Computed values

The (110) surface of ordered Ta0.5Nb0.5Tc [Fm-3m] was studied in r²SCAN, where its surface energy equals 3.08 J/m2.

Within HSE06+D3, AgAl3As2Se2 [P-4m2] is found to have a net spin moment of 0.00 μB per atom.

Within r²SCAN, ScAuAl [P-62c] is found to have a net spin moment of 0.00 μB per atom.

ScZrFe4 intermetallic [F-43m] was studied in r²SCAN, where its rigidity modulus equals 81 GPa and its tensile modulus equals 202 GPa.

Within r2SCAN+rVV10, Mn5Ge3 (manganese germanide) [P6_3/mcm] is found to have a rigidity modulus of 64 GPa and a tensile modulus of 163 GPa.

Within HSE06 without dispersion (on r2SCAN+D4's structures), LiNO2·H2O [P2_1/c] (scheme: MBD-FI, parts: layers) is found to have an exfoliation energy E_exf at the HSE06 level with no vdW term of 26.6 meV Å⁻².

tetragonal yttrium oxide fluoride was studied in r2SCAN+rVV10, where its ΔHf equals -4.25 eV/atom. In the lab, YOF (R-3m) shows a formation enthalpy of -1235 kJ/mol (powder, 298 K, oxide melt drop solution calorimetry).

Within GGA-PBEsol, 413 MAX phase AlN3Ti4 is found to have a compression modulus of 212 GPa. Experiment gives it a bulk modulus of 216 GPa (powder, synchrotron X-ray diffraction in a diamond anvil cell to 55 GPa).

The (211) surface of HfMoZn4 intermetallic [F-43m] was studied in r²SCAN, where its surface energy equals 2.02 J/m2.

Within r²SCAN, Sc2PdIn intermetallic [Fm-3m] is found to have a density of 6.40 g/cm³, an E_hull (compound itself excluded from the hull) of 83 meV atom⁻¹, a cohesive energy (E_coh) of 4.30 eV/atom and a density of states at the Fermi level of 0.66 per eV per atom.

Within GGA-PBEsol, Co2Ta9S6 (cobalt tantalum sulfide) [P-62m] is found to have a compression modulus of 139 GPa.

Within r2SCAN+rVV10, PrCd2Sn intermetallic [P4/mmm] is found to have a ΔHf of -0.51 eV/atom.

ordered Ga0.75Al0.25N5O14 [I-4] (spin-unpolarized) was studied in HSE06+D3, where its density equals 2.24 g/cm³.

Ag2HgSnSe4 (silver mercury tin selenide) [I-4] (spin-unpolarized) was studied in r2SCAN+rVV10, where its ΔHf equals -0.27 eV/atom.

Within r2SCAN+rVV10, Pb4SnSe5 (lead tin selenide) [R-3m] is found to have a density of 7.82 g/cm³, an E_hull (compound itself excluded from the hull) of 10 meV atom⁻¹ and a cohesive energy (E_coh) of 3.56 eV/atom.

ordered Ba0.125Sr0.875SnF6 [Fm-3m] was studied in r2SCAN0, where its net spin moment equals 0.00 μB per atom.

Within HSE, Ba5Y8Zn4O21 [I4/m] is found to have a computed minimum direct band gap of 4.96 eV.

Ta4CN [C2/m] was studied in GGA-PBEsol, where its density equals 15.49 g/cm³, its E_hull (compound itself excluded from the hull) equals 48 meV atom⁻¹ and its density of states at the Fermi level equals 0.38 per eV per atom.

Within the study of doping limits (r2SCAN+rVV10, against HSE06's band edges), Cu2BeSnS4 (copper beryllium tin sulfide) [I-42m] is found to have a CBM energy minus n-type Fermi-level pinning energy of 0.425 eV and a Fermi-level limit for hole doping, measured upward from the top of the valence band of -0.03 eV.

CaSnN2 (calcium tin nitride) [Pna2_1] was studied in r2SCAN+rVV10, where its density equals 4.76 g/cm³, its E_hull (compound itself excluded from the hull) equals 59 meV atom⁻¹ and its cohesive energy (E_coh) equals 4.46 eV/atom.

Within r2SCAN+rVV10, CNaO7PTi [P2_1] is found to have a mean atomic volume of 13.1 Å^3/atom.

Zr3Te2 (zirconium telluride) [I4/mmm] was studied in r²SCAN, where its ΔHf equals -0.84 eV/atom.

Within r2SCAN+U, LiCa3Co16O32 [P1] is found to have a density of 4.43 g/cm³ and an E_hull (compound itself excluded from the hull) of 72 meV atom⁻¹.

LaHg3 intermetallic [P6_3/mmc] was studied in r²SCAN, where its density equals 11.85 g/cm³, its E_hull (compound itself excluded from the hull) equals -23 meV atom⁻¹, its cohesive energy (E_coh) equals 1.84 eV/atom and its density of states at the Fermi level equals 0.65 per eV per atom. In experiments on LaHg3 (P63/mmc), the density is 12.3 g/cm³ (Ni3Sn type, hexagonal, X-ray density, calculated from measured cell).

LiLaN (lithium lanthanum nitride) [P4/nmm] was studied in r²SCAN, where its compression modulus equals 52 GPa.

Within r²SCAN, CrRh7 intermetallic [Fm-3m] is found to have a net spin moment of 0.21 μB per atom.

V2W4Mo3 [I4/mmm] was studied in r²SCAN, where its net spin moment equals 0.00 μB per atom.

Within G0W0@r2SCAN, eitelite C2MgNa2O6 is found to have a computed G0W0+SOC direct band gap of 8.94 eV and a computed ΔEg (direct minus fundamental, SOC-corrected G0W0) of 0.11 eV.

MgNi47Cu16 [I4/mmm] was studied in r²SCAN, where its mean atomic volume equals 10.8 Å^3/atom.

The (001) surface of Pd9Si2 [Pnma] was studied in r²SCAN, where its E_vac − EF equals 4.63 eV.

Within DD-r2SCANH with spin-orbit coupling, Ba5O2Sb2 [Ima2] is found to have a computed electronic band gap of 1.83 eV.

Within r²SCAN, AlHf27N27 (aluminum hafnium nitride) [F-43m] (spin-unpolarized) is found to have a ΔHf of -1.71 eV/atom.